formula & symmetry & system & theory & remark & result & measured \\
\hline
GaSb & R3̄m & - & HSE06 & doubtful & calculated minimum direct band gap 0.704 eV & GaSb (sphalerite, F-43m): band gap 0.72 eV \\
TiPd & Pmma & constrained to the TiAg lattice & r2SCAN & without LO-TO splitting & highest optical phonon frequency at Γ 185 cm^-1 & - \\
MgRh₅ & P6̄2m & +2% (0001) biaxial strain & r2SCAN & - & a-axis length 4.812 Å; length of lattice vector c 4.321 Å; ρ_calc 10.33 g cm⁻³; mean distance to the closest neighbouring atom 2.683 Å; shortest Rh–X distance (X in the first shell) 2.674 Å; maximum distance from Rh to its first-shell neighbors 2.877 Å & - \\
Ba3ZnO4 & R-3c & - & HSE06 & - & calculated E_gap 3.50 eV & - \\
Hf₂MoAu & P4/mmm & - & PBEsol & - & V/N 18.3 Å³/atom & - \\
Ti3VSi2 & Cmmm & - & SevenNet-l3i5 (machine-learned potential) & doubtful: it relaxed to a cell whose proportions differ from the given one's by over 8% & polycrystalline shear modulus in the Voigt-Reuss-Hill approximation 43.41 GPa; Young's modulus E in the Hill approximation 118.3 GPa; Poisson's ratio (Voigt–Reuss–Hill average) 0.363; polycrystalline P-wave velocity 6.546 km s⁻¹; isotropic aggregate V_S 3.033 km s⁻¹; Debye temperature from elastic constants 415.1 K & - \\
Bi₃O₄Cl & P4/mmm & - & r2SCAN+D4 & - & V/N 17.3 Å³/atom & Bi3O4Cl (C2/c): volume 18.66 Å³/atom (293 K, diffraction) \\
WMoRh₂ & P4/mmm & - & PBEsol & without LO-TO splitting & highest optical phonon frequency at Γ 223 cm^-1 & - \\